DFT results

r2SCAN, at 300 K with vibrations gives CuBe3AlO5 in P3m1 an equilibrium volume at 300 K (r2SCAN + phonons) of 8.10 Å³ per atom.
r²SCAN gives CdZnSbAs in Pca2_1 a volumetric mass density of 6.48 g/cm^3, a signed distance to the hull of all other phases (positive above) of 51 meV/atom and an E_coh of 2.10 eV/atom.
perturbation theory (r2SCAN) predicts that GeSbTe3 in Pc has a high-frequency dielectric constant used as input to AMSET of 13.2.
an independent-particle absorption spectrum (r2SCAN, shifted to G0W0's gap) predicts that trimagnesium diphosphide (Mg3P2) in P-3m1 has a calculated optical absorption edge minus bandgap of 1.01 eV, a refractive-index anisotropy at 589 nm of 0.149 and a refractive index at 589 nm of 3.00.
GGA-PBEsol predicts that La2NiI in P6_3/mmc has a calculated bandgap energy of 0.00 eV.
r2SCAN+rVV10 predicts that CdZnAs4 in P4_1 has a total magnetic moment per atom of 0.00 Bohr magnetons per atom.
Experiment gives Fe2CoSi (F-43m) a saturation moment per atom of 1.3 μB (polycrystal, 1.8 K, SQUID magnetometry). r²SCAN gives inverse Heusler Fe2CoSi a total magnetic moment per atom of 1.31 Bohr magnetons per atom.
HSE gives α-tin(II) selenide in Pnma (carriers: electrons) a HSE06 minimum same-k energy spacing from the lowest conduction band to the next near the conduction band minimum (up to 5 eV) of 0.00 eV.